Calculated properties

- Ba3ZrHf2O9 (space group P4/mmm), on the lattice of Ba3ZrTi2O9: HSE06 calculated direct band gap 5.130 eV
- anatase-type ZrO2 (space group I41/amd): HSE03 calculated direct band gap 5.555 eV [measured: ZrO2 (monoclinic, P21/c): smallest direct gap 5.3 eV (electron energy loss spectroscopy)]